DFT results

Within DFT (PBE), Al6P5N in P31m (remark: doubtful: it includes the strain energy of another functional's geometry) is found to have a ΔE_f of -0.68 eV atom⁻¹.

A nanosheet of Al5InTe3Se3 (+1% biaxial strain in its plane) was studied in HSE06@PBE, where its computed E_g equals 2.27 eV.

Within PBEsol+D3(BJ), La4O3S3 in P2/m is found to have a hole conductivity effective mass (directional harmonic mean) of 0.579 m_0.

GaBPSb in R3m was studied in DFT (PBE), where its ΔE_f equals -0.04 eV atom⁻¹.

Within revPBE, AuBiTe2 in P3m1 is found to have a D(E) averaged from about 0.2 eV below to about 0.2 eV above E_F of 0.272 states/eV per atom.

Zn3MoN4 in Pmc21 was studied in PET-OMAD-S (machine-learned potential), where its transverse acoustic velocity v_T in polycrystalline form equals 2.907 km/s and its Debye temperature Θ_D from the average sound velocity equals 419.3 K.

Within PET-OMAD-S (machine-learned potential), Mo2Ru2CN3 in P3m1 is found to have a minimum optical phonon frequency ω_min at the Γ point (imaginary modes negative) of -122.0 1/cm.

Within LAK, HfTiN2 in P4/mmm is found to have a D(E) averaged from about 0.2 eV below to about 0.2 eV above E_F of 0.422 states/eV per atom and a Fermi velocity averaged over the Fermi surface of 7.205 10⁵ m/s.

Al8As7Sb in Pm (+2% biaxial strain in the (001) plane, other dimensions held) was studied in DFT (LDA), where its computed smallest direct gap equals 0.984 eV.

LaYAl2O6 in R32 was studied in DFT (PBE), where its average electron effective mass equals 1.34 m_0.

Within PBE+D3(BJ), Li2Nb4O11 in C2/m (at 12 GPa) is found to have a longest Nb bond length in the first coordination shell of 2.051 Å and a volumetric change of -14.46 %.

Within DFT (PBE), Ag5CuSn2 in Pm (-1.5% uniaxial strain along [100]) is found to have a D(E) averaged from about 0.2 eV below to about 0.2 eV above E_F of 0.266 states/eV per atom, a strain energy of 0.969 meV atom⁻¹ and a uniaxial stress σ (positive in tension) of -1.014 GPa.

Within PET-MAD-S 1.6 (machine-learned potential), Pt4Pb7Sb in R3 (remark: without LO-TO splitting) is found to have a top zone-centre optical mode of 155 1/cm.

Within TPSS, Ag2S in Cmce (remark: doubtful: it includes the strain energy of another functional's geometry) is found to have a ΔE_f of 0.06 eV atom⁻¹. Experimentally, Ag2S (α, orthorhombic, P21/c) has a formation enthalpy of -32.6 kJ/mol (298 K).

Within PBE+U, Sr2MnReO6 in Fm-3m is found to have a computed band gap on the k-point mesh, which may exceed the true gap (0 if below 0.1 eV) of 0.00 eV.

Within PBE0, Lu4ScGaAl2O12 in R3 is found to have a computed smallest direct gap of 6.502 eV.

Within DFT (PBEsol), TaWC2 in P-6m2 is found to have a ΔE_f of -0.15 eV atom⁻¹.

Within DFT (PBE), L10 PtPd is found to have a ρ of 16.27 g/cm³, a mean nearest-neighbour (NN) spacing of 2.791 Å, a unit cell dimension a of 2.793 Å, a unit cell dimension c of 3.944 Å and a ⟨d_NN⟩ (Pd site, 12-fold coordination) of 2.792 Å.

GdYN2 in P-6m2 was studied in AM05+U, where its largest single-site spin moment (m_max) equals 6.876 μB.

Within RPBE, SnSi3 in R3m (+3% uniaxial strain along [0001]) is found to have a mean atomic volume of 25.2 Å³/atom.

Within HSE06@PBE, Sb6SeTe8 in Cm (remark: doubtful: the gap is so narrow that the bands may be crossed or inverted) is found to have a computed E_g of 0.08 eV.

Within Tersoff (force field), quartz (SiO2) in P3121 (-2.4% biaxial strain in the (0001) plane) is found to have a mean atomic volume of 13.4 Å³/atom. In experiments on unstrained SiO2 (P3121), the volume is 12.58 Å³/atom (diffraction).

Within DFT (LDA), PbHfO3 in P4mm is found to have a computed smallest direct gap of 2.604 eV. Experimentally, PbHfO3 (perovskite, Pbam) has a band gap of 3.4 eV (optical measurement).

Li2AsCl in P-6m2 (at 4 GPa) was studied in DFT (r2SCAN) (remark: doubtful), where its D(E) averaged from about 0.2 eV below to about 0.2 eV above E_F equals 0.085 states/eV per atom.

Within WC, ZrTiSe4 in Cmmm is found to have a ΔE_f of -1.13 eV atom⁻¹.

tetragonal KNbO3 was studied in GW (G0W0@PBE), where its computed smallest direct gap equals 3.591 eV.

TiMn2 in P63/mmc (-2.25% biaxial strain in the (0001) plane) was studied in rSCAN, where its D(E) averaged from about 0.4 eV below to about 0.4 eV above E_F equals 1.155 states/eV per atom.

Hf2SiGe in Pmmm was studied in DFT (LDA), where its minimum optical phonon frequency ω_min at the Γ point (imaginary modes negative) equals 70.47 1/cm.

Within MACE-MPA-0+D3(BJ) (machine-learned potential), Cu3VSe4 in P-43m (remark: without LO-TO splitting) is found to have a top zone-centre optical mode of 317 1/cm. In experiments on Cu3VSe4 (P-43m), the highest zone-centre phonon is 343.3 cm⁻¹ (nanostructure, Raman).

A nanosheet of MoS2 (+0.5% uniaxial strain along a shortest lattice vector) was studied in DFT (LDA), where its ionization potential equals 6.03 eV.

Sn3Ge3N8 in Pm (+1.5% biaxial strain in the (100) plane) was studied in SevenNet-l3i5+D3(BJ) (machine-learned potential), where its strain energy equals 2.783 meV atom⁻¹ and its average in-plane stress (tensile positive) equals 2.098 GPa.

Within GLLB-SC, Ge3HfO8 in Immm (+0.75% uniaxial strain along [010]) is found to have an average electron effective mass of 0.32 m_0.